SnTiO3, sheet by GGA-PBEsol => calculated smallest direct gap 2.446 eV
MgGeN2 (space group P3m1), +1.6% biaxial strain parallel to (0001), zero out-of-plane strain by GGA-PBE (remark: doubtful: the gap is so narrow that the bands may be crossed or inverted) => calculated smallest direct gap 0.072 eV; vs observed: MgGeN2 (Pna21): band gap 4.28 eV (film, optical transmittance)